Simulation summary

Cu1 Rh1 Ta1 (space group I4mm, no. 107) by r²SCAN => ρ 13.20 g cm⁻³, formation energy with respect to competing phases 51 meV/atom, energy of cohesion 6.07 eV atom⁻¹, electronic DOS g(E_F) 0.80 per eV per atom
Ag1 Au2 P5 Ti1 (space group P21/m, no. 11) by r2SCAN+rVV10 => formation energy -0.17 eV atom⁻¹
Cu4 Fe2 O5 (space group Pc, no. 7) by r2SCAN+U => bulk modulus B_0 84 GPa
BaLa5Ir3 (space group Pnma) by PET-OMat, harmonic, on a structure that the potential relaxed and DFT didn't => minimum optical mode frequency at Γ from a machine-learning force field (MLFF, imaginary modes negative) 17 cm^-1, ω_max(Γ) (MLIP, no LO-TO splitting) 142 cm^-1, phonon ω_min over cell-doubling q (ML potential, < 0 if imaginary) 11 cm^-1, largest imaginary phonon frequency from a machine-learning potential (given as negative, 0 if none) 0 cm^-1, MLIP maximum phonon frequency 142 cm^-1, average phonon frequency from a machine-learning interatomic potential 83 cm^-1
Fe1 Ni2(511) surface (space group Cmmm, no. 65) by r²SCAN => surface energy 2.52 J m-2
B24 Ca3 F8 Li6 Rb2 (space group P4/mmm, no. 123) by r2SCAN+rVV10 => formation energy -1.35 eV atom⁻¹
LiMnTiO4 (space group P3121) by r2SCAN+U => bulk modulus B_0 124 GPa
Ga1 In1 S3 (space group Cmc21, no. 36), gap: G0W0, wavelength: 589, thickness: 500 by r²SCAN => calculated Kane energy parameter of the lowest vertical band-to-band transition 2.79 eV
Be1 N2 Ti1 (space group P3m1, no. 156) by r²SCAN => formation energy -1.43 eV atom⁻¹
ThNI (space group P4/nmm) by G0W0 with the Bethe-Salpeter equation (from r2SCAN) => lowest direct excitonic transition energy from G₀W₀ and the Bethe–Salpeter equation 4.14 eV, calculated binding energy of the exciton associated with the optical gap 0.20 eV
Ga1 Nb1 O6 Ru1 (space group P2/c, no. 13) by r²SCAN => largest atomic magnetic moment 1.01 Bohr magnetons, saturation magnetization 0.00 T, modulus of the electron spin polarization P(E_F) 0.00 %
Ba1 Co4 Pt2 (space group P-3, no. 147) by r²SCAN => volume 17.8 Å³/atom
Fe3 Ta1 V1 Y1 (space group R3m, no. 160) by PBEsol => modulus of elasticity in shear 54 GPa, elastic modulus 147 GPa
Cd1 Pb1 Pd2(331) surface (space group Fm-3m, no. 225) by r2SCAN+rVV10 => surface energy 1.13 J m-2
Ca5 Co6 La1 N6(111) surface (space group C222, no. 21) by r²SCAN => surface energy 1.49 J m-2
Ca1 Mo1 (space group P4/nmm, no. 129) by r²SCAN => largest atomic magnetic moment 0.08 Bohr magnetons, saturation magnetization 0.00 T, modulus of the electron spin polarization P(E_F) 0.00 %
Ca4 Co1 Mg1 (space group F-43m, no. 216) by PBEsol => volume 28.8 Å³/atom
Ba1 Mn1 Se2 (space group Pnma, no. 62) by r²SCAN => volume 29.1 Å³/atom
Ba3 Fe2 Ge2 N6 Ti2 Zr1(001) surface (space group P4/nmm, no. 129) by PBEsol => electron work function 1.12 eV
Au1 Cs1 Ge1 S4 (space group P42/mnm, no. 136) by HSE06 => calculated minimum vertical gap between the valence and conduction bands 2.58 eV, calculated band gap with SOC 2.58 eV
Co4(CN2)N3 (space group P-4m2) by r²SCAN => ρ 5.04 g cm⁻³, formation energy with respect to competing phases 150 meV/atom, energy of cohesion 4.90 eV atom⁻¹, electronic DOS g(E_F) 0.44 per eV per atom
BeW2N4 (space group R3m) by r²SCAN => ρ 11.18 g cm⁻³, formation energy with respect to competing phases 86 meV/atom, energy of cohesion 6.19 eV atom⁻¹
In2 N1 (space group P3m1, no. 156) by r²SCAN => volume 19.5 Å³/atom
boron trioxide (space group P61, no. 169) by r2SCANh => volume 7.1 Å³/atom; vs measured: B2O3 (P3121): volume 9.05 Å³/atom (diffraction)